First-principles data

InB₄P₂As₃ [Imm2]; SCAN; formation energy: 0.0 eV/atom
WAlSe4 [C2/m]; r2SCAN; formation energy: -0.5 eV/atom
Co6BGe2 [P-62m]; PET-OMat-S (machine-learned potential); formation energy: -0.1 eV/atom
Rh₃ReCa₂ [R3̄m]; SevenNet-0 (machine-learned potential); formation energy: -0.3 eV/atom
ZnAuLa [Pnma]; r2SCAN; formation energy: -0.7 eV/atom
BiSnCu₂ [P3m1]; optB88-vdW (remark: doubtful: it includes the strain energy of another functional's geometry); formation energy: 0.2 eV/atom
Hf2NbGeO8 [Cmmm]; PBEsol; formation energy: -2.9 eV/atom
Al₃RhCu₂ [P4/mmm]; r2SCAN; formation energy: -0.5 eV/atom
Ni₂NbSi [Fm3̄m]; SevenNet-0 (machine-learned potential); formation energy: -0.4 eV/atom
GaZn₂Ca₃ [P3̄m1]; MACE-MPA-0 (machine-learned potential); formation energy: -0.3 eV/atom
AlLaO₃ [P2₁/m]; WC (remark: doubtful: it includes the strain energy of another functional's geometry); formation energy: -3.3 eV/atom; vs expt.: La2Al2O6 (R-3c): formation enthalpy -3588 kJ/mol (298 K)
CdTiN2 [Pna21]; SG4 (remark: doubtful: it includes the strain energy of another functional's geometry); formation energy: -0.7 eV/atom
HgAg₃Ti₄Zr₄ [I4mm]; r2SCAN; formation energy: -0.1 eV/atom
NiOsSc₂ [P4/mmm]; PBEsol; formation energy: -0.5 eV/atom
Fe₃CrNb₄ [P4/mmm]; r2SCAN-L (remark: doubtful: it includes the strain energy of another functional's geometry); formation energy: 0.0 eV/atom
CoLaGeN [P4/nmm]; r2SCAN; formation energy: -0.9 eV/atom
GaAgSTe [P3m1]; SG4 (remark: doubtful: it includes the strain energy of another functional's geometry); formation energy: 0.1 eV/atom
Sn₂TeSe₆ [P3̄1m]; r2SCAN+D3(BJ); formation energy: -0.3 eV/atom
B2 RhSc [Pm3̄m]; PET-OMat-S (machine-learned potential); formation energy: -1.0 eV/atom; vs expt.: formation enthalpy -0.979 eV/atom
BiLuO₄ [I4₁/amd]; r2SCAN; formation energy: -2.0 eV/atom
W₄VGe₃ [I4/mcm]; OFR2 (remark: doubtful: it includes the strain energy of another functional's geometry); formation energy: 0.1 eV/atom
Zr₆TiSc [P6̄m2]; LDA (remark: doubtful: it includes the strain energy of another functional's geometry); formation energy: 0.0 eV/atom
MoTi₂SiGe₅ [C2]; SCAN+rVV10 (remark: doubtful: it includes the strain energy of another functional's geometry); formation energy: -0.4 eV/atom
ZnPt₃Sc₄ [P4/mmm]; optB88-vdW; formation energy: -1.1 eV/atom
SrSnHf2O6 [R3]; PBEsol; formation energy: -3.0 eV/atom
ZnCa [Pm3̄m]; HSE06 (remark: doubtful: it includes the strain energy of another functional's geometry); formation energy: -0.2 eV/atom
B5P2AsSb2 [P1], P1 order with 56% unlike pairs; MACE-MPA-0 (machine-learned potential); formation energy: 0.1 eV/atom
WTi₂S₂Se₄ [P3m1]; LDA (remark: doubtful: it includes the strain energy of another functional's geometry); formation energy: -1.0 eV/atom
Cu₃SrO₄ [Pm3̄n]; r2SCAN; formation energy: -1.3 eV/atom
V₂ErTl₃O₈ [P3̄m1]; r2SCAN; formation energy: -2.4 eV/atom
Pd₂ZrMg [P6₃/mmc]; r2SCAN+SOC; formation energy: -0.7 eV/atom
Pt₃TaSe₆Te₂ [P3m1]; MACE-MPA-0 (machine-learned potential) (remark: doubtful: it includes the strain energy of another functional's geometry); formation energy: -0.4 eV/atom